{"compound": "orthorhombic lanthanum indate", "space_group": "Pnma", "method": "r2SCAN meta-GGA", "average high-frequency dielectric constant": 4.478, "isotropically averaged refractive index n(λ → ∞)": 2.116}
{"compound": "Li5PO", "space_group": "P4/mmm", "method": "DFT (PBEsol)", "remark": "doubtful", "average high-frequency dielectric constant": 5.409, "isotropically averaged refractive index n(λ → ∞)": 2.326}
{"compound": "NaLi2WO3F3", "space_group": "R3", "method": "r2SCAN meta-GGA", "average high-frequency dielectric constant": 2.615, "isotropically averaged refractive index n(λ → ∞)": 1.617, "signed birefringence (nε − nω)": -0.111}
{"compound": "KNaNb2O6", "space_group": "R3m", "method": "BLYP", "average high-frequency dielectric constant": 5.279, "isotropically averaged refractive index n(λ → ∞)": 2.298, "signed birefringence (nε − nω)": -0.111, "experiment": "KNaNb2O6 (alloy, Amm2): electronic permittivity 4.8 (99% dense, 295 K, oscillator fit to infrared reflectivity and THz spectra); Na0.5K0.5NbO3 (alloy, Amm2): refractive index 2.23 (film, at 670 nm, along c, 298 K, approximate value, waveguide refractometry)"}
{"compound": "Rb2CaCl2Br2", "space_group": "I4/mmm", "method": "DFT-LDA", "average high-frequency dielectric constant": 2.722, "isotropically averaged refractive index n(λ → ∞)": 1.650, "signed birefringence (nε − nω)": 0.017}
{"compound": "NaH3N3C3O3Cl", "space_group": "R3m", "system": "-2.25% (0001) biaxial strain", "method": "HLE16", "average high-frequency dielectric constant": 2.107, "isotropically averaged refractive index n(λ → ∞)": 1.452, "signed birefringence (nε − nω)": -0.245}
{"compound": "Na2In3Br2Cl3", "space_group": "Cm", "method": "r2SCAN meta-GGA", "average high-frequency dielectric constant": 4.231, "isotropically averaged refractive index n(λ → ∞)": 2.057}
{"compound": "lithium tetracyanoborate (LiBC4N4)", "space_group": "P-43m", "method": "DFT-LDA", "average high-frequency dielectric constant": 2.192, "isotropically averaged refractive index n(λ → ∞)": 1.481, "signed birefringence (nε − nω)": 0.000}
{"compound": "brownmillerite Sr2In2O5", "system": "-1.2% (100) biaxial strain", "method": "DFT (PBEsol)", "remark": "doubtful", "average high-frequency dielectric constant": 4.300, "isotropically averaged refractive index n(λ → ∞)": 2.074}
{"compound": "KTaAs2", "space_group": "I-42d", "method": "DFT (PBEsol)", "remark": "doubtful", "average high-frequency dielectric constant": 14.13, "isotropically averaged refractive index n(λ → ∞)": 3.759}
{"compound": "CsRbLi2I4", "space_group": "Imm2", "system": "+1% biaxial strain in the (100) plane", "method": "DFT (PBEsol)", "average high-frequency dielectric constant": 3.186, "isotropically averaged refractive index n(λ → ∞)": 1.785}
{"compound": "AgAuAl2O4", "space_group": "P-6m2", "system": "1 + 1 superlattice", "method": "DFT (PBEsol)", "average high-frequency dielectric constant": 7.355, "mean κ_lat (T = 300 K) [W/m-K]": 35.94, "phonon thermal conductivity perpendicular to the c-axis at 300 K [W/m-K]": 42.09, "c-axis phonon thermal conductivity κph at T = 300 K [W/m-K]": 23.64, "Tr(κL)/3 at 300 K with zero isotopic mass variance [W/m-K]": 36.18, "isotropically averaged refractive index n(λ → ∞)": 2.712}
{"compound": "strontium zirconate (SrZrO3)", "space_group": "R-3", "method": "r2SCAN meta-GGA", "average high-frequency dielectric constant": 3.745, "isotropically averaged refractive index n(λ → ∞)": 1.935, "signed birefringence (nε − nω)": -0.114}
{"compound": "CaAl2Te4", "space_group": "P4/nbm", "system": "+0.5% (001) biaxial strain", "method": "r2SCAN+D4", "average high-frequency dielectric constant": 6.904, "isotropically averaged refractive index n(λ → ∞)": 2.627}
{"compound": "Ca2PtSe", "space_group": "R-3m", "method": "DFT (PBEsol)", "remark": "doubtful", "average high-frequency dielectric constant": 10.54, "isotropically averaged refractive index n(λ → ∞)": 3.247}
{"compound": "RbAlO2", "space_group": "I-42d", "method": "DFT (PBEsol)", "average high-frequency dielectric constant": 2.912, "isotropically averaged refractive index n(λ → ∞)": 1.706, "signed birefringence (nε − nω)": -0.010}
{"compound": "Sr4SnTe5", "space_group": "I4/mmm", "system": "under uniaxial strain of -0.75% in the [001] direction", "method": "DFT (PBEsol)", "remark": "doubtful", "average high-frequency dielectric constant": 10.69, "isotropically averaged refractive index n(λ → ∞)": 3.269}
{"compound": "radium telluride (RaTe)", "space_group": "Fm-3m", "method": "r2SCAN meta-GGA", "average high-frequency dielectric constant": 5.076, "isotropically averaged refractive index n(λ → ∞)": 2.253, "signed birefringence (nε − nω)": 0.000}
{"compound": "scandium(III) sulfide (Sc2S3)", "space_group": "P2_1/m", "method": "r2SCAN meta-GGA", "average high-frequency dielectric constant": 6.579, "isotropically averaged refractive index n(λ → ∞)": 2.565}
{"compound": "K2TlVSe4", "space_group": "I-42m", "method": "DFT (PBEsol)", "remark": "doubtful", "average high-frequency dielectric constant": 6.839, "isotropically averaged refractive index n(λ → ∞)": 2.615}
{"compound": "zinc-blende ZnSe", "space_group": "F-43m", "method": "DFT (PBEsol)", "remark": "doubtful", "average high-frequency dielectric constant": 7.431, "isotropically averaged refractive index n(λ → ∞)": 2.726, "experiment": "electronic permittivity 5.9 (cubic), refractive index 2.4 (mean value)"}
{"compound": "In4AlP5", "space_group": "R3m", "method": "DFT (PBEsol)", "remark": "doubtful", "average high-frequency dielectric constant": 10.55, "mean κ_lat (T = 300 K) [W/m-K]": 30.00, "phonon thermal conductivity perpendicular to the c-axis at 300 K [W/m-K]": 33.89, "c-axis phonon thermal conductivity κph at T = 300 K [W/m-K]": 22.22, "Tr(κL)/3 at 300 K with zero isotopic mass variance [W/m-K]": 30.13, "isotropically averaged refractive index n(λ → ∞)": 3.247}
{"compound": "Ag2CuGaF6", "space_group": "C2/m", "method": "PBEsol+D3(BJ)", "remark": "doubtful", "average high-frequency dielectric constant": 4.072, "isotropically averaged refractive index n(λ → ∞)": 2.018}
{"compound": "ordered BeZn0.5Hg0.5S2", "space_group": "P-42m", "method": "HLE16", "average high-frequency dielectric constant": 5.018, "isotropically averaged refractive index n(λ → ∞)": 2.240}